Compound & Space group & experiment & Functional & Cell volume per atom [Å^3/atom] \\
\hline
tetragonal HfGeO4 & No. 88 & volume = 10.34 Å³/atom (diffraction) & PBE0 & 10.3 \\
CoTeO3 & Pnma & - & HSE06 & 12.1 \\
ZrTe5 & Cmcm & - & r²SCAN+D4 & 34.4 \\
monoclinic Ta2Se & No. 12 & Ta2Se (P4/nmm): volume = 18.67 Å³/atom (diffraction) & r2SCAN & 18.5 \\
orthorhombic Pd2Ca2Sb & No. 43 & - & r2SCAN & 23.1 \\
monoclinic Sn3SiO5 & No. 9 & - & r2SCAN & 16.4 \\
Sr2PdO3 & Immm & volume = 15.05 Å³/atom (diffraction) & r2SCAN & 15.1 \\
Cu15Ge4 & I-43d & - & PBEsol & 12.2 \\